ordered GaTe0.5Se0.5 (P4/mmm) | DFT-LDA | theoretical energy band gap: 0.00 eV [observed: GaTe0.5Se0.5 (alloy, monoclinic, C2/m): band gap 1.8 eV (nanostructure, photoluminescence)]
Pb2AlNbO6 (P4/mmm), +2% biaxial strain in the (100) plane | revTPSS | theoretical energy band gap: 1.03 eV
HgZnS2 (P-6m2) | r2SCAN meta-GGA | theoretical energy band gap: 0.27 eV
InBSb2 (P3m1) | PBE+D3(BJ) | theoretical energy band gap: 0.00 eV
beta-Ag2Te (P21/c) | revPBE | theoretical energy band gap: 0.00 eV [observed: band gap 0.06 eV (bulk)]
cotunnite-type CaH2 (Pnma) | HSE06@PBE | theoretical energy band gap: 4.19 eV
Ba2AgAuP2 (P-6m2) | DFT (PBE) | theoretical energy band gap: 0.00 eV
CuGaBr4 (P2/m) | DFT-LDA | theoretical energy band gap: 0.25 eV
Pt3NiGe2Si2 (Pm) | AM05 | theoretical energy band gap: 0.00 eV
Li3Zn (Fm-3m) | PBE+D3 | theoretical energy band gap: 0.00 eV
ordered Cd0.5Zn0.5Te (P-4m2) | GW (G₀W₀@PBE) | theoretical energy band gap: 1.40 eV
SbAsSeTe2, freestanding sheet, on the lattice of SbScSeTe2 | DFT (PBE) | theoretical energy band gap: 0.60 eV
ordered AuCl0.5Br0.5 (Amm2) | DFT (PBE) | theoretical energy band gap: 0.00 eV
CdGeO2 (P4mm) | DFT-LDA | theoretical energy band gap: 0.41 eV
wurtzite BAs (P63mc) | GW (G₀W₀@LDA) | theoretical energy band gap: 1.77 eV [observed: BAs (cubic (zinc blende), F-43m): band gap 1.82 eV (single crystal, 300 K, UV-visible absorption)]
ScInSe2Te (R3m) | DFT (PBE) | theoretical energy band gap: 0.25 eV
TiW7 (P2/m) | r2SCAN meta-GGA | theoretical energy band gap: 0.00 eV
rock-salt AgCl (Fm-3m), +2.4% biaxial strain in the (111) plane, other dimensions held | B3LYP | theoretical energy band gap: 2.71 eV [observed: unstrained AgCl (Fm-3m): band gap 3.25 eV]
ordered Mo0.5W0.5O3 (P4mm) | GLLB-SC | theoretical energy band gap: 1.54 eV
H2O (P42nm) | HSE06 hybrid DFT | theoretical energy band gap: 7.60 eV [observed: H2O (ice, P63/mmc): optical gap 7.4 eV (ultraviolet absorption edge)]
ordered Ba0.5Sr0.5ZrO3 (Amm2), started as Cm | HSE06@PBE | theoretical energy band gap: 5.07 eV
WZr2TaSi4 (Pmmm) | r2SCAN meta-GGA | theoretical energy band gap: 0.00 eV
WCr7N8 (P3m1) | DFT (PBE) | theoretical energy band gap: 0.00 eV
ordered W0.75Mo0.25Se1.5Te0.5 (Pmm2), +3.6% shear strain between [010] and [001] | GW (G₀W₀@PBE) | theoretical energy band gap: 1.07 eV